tetragonal Cd2ZnSe3 (I-4m2, #119) was studied in PET-OMAD-S (machine-learned potential) (remark: without LO-TO splitting), where its highest phonon wavenumber at q = 0 (without LO–TO splitting) equals 205 cm-1.

AlB2-type ZrB2 was studied in DFT-PBEsol (remark: without LO-TO splitting), where its highest phonon wavenumber at q = 0 (without LO–TO splitting) equals 787 cm-1.

Within GFN1-xTB (tight binding), β-Sn (I41/amd, #141) (remark: without LO-TO splitting) is found to have a highest phonon wavenumber at q = 0 (without LO–TO splitting) of 210 cm-1. Experimentally, Sn (I41/amd) has a highest zone-centre phonon of 125.1 cm⁻¹ (beta-Sn, body-centred tetragonal, 300 K, Raman scattering).

Within SevenNet-l3i5 (machine-learned potential), trigonal AgCuSn3 (P3m1, #156) (remark: without LO-TO splitting) is found to have a highest phonon wavenumber at q = 0 (without LO–TO splitting) of 128 cm-1.